| Compound | Symmetry | Theory | Remark | Calculated band gap Eg [eV] | expt. |
|---|---|---|---|---|---|
| C15b YMgNi4 | - | DFT-r2SCAN | - | 0.00 | - |
| EuWB4 | Cmmm | DFT-r2SCAN | - | 0.00 | - |
| Cs2AgGaF6 | R-3m | DFT-HSE06 | - | 4.96 | - |
| zavaritskite (BiOF) | P4/nmm | DFT-HSE06 | - | 4.52 | band gap = 3.93 eV (powder, diffuse reflectance) |
| K2Pd3S4 | Fddd | DFT-HSE06 | - | 2.20 | - |
| PtAlO2 | R-3m | DFT-PBE | - | 0.00 | - |
| DyO(OH) | P-42_1m | DFT-r2SCAN | 4f levels left out | 5.64 | - |
| Na2Li3B5O10 | P2_1/c | DFT-HSE06 | - | 7.16 | - |
| PaO2Br | Cmcm | DFT-HSE06 | - | 3.84 | - |
| LaRhAl4Si2 | P4/mmm | DFT-PBE | - | 0.00 | - |
| La2ScGe2 | P4/mbm | DFT-r2SCAN | - | 0.00 | - |
| LiSbO3 | R-3 | evGW0 | - | 5.44 | - |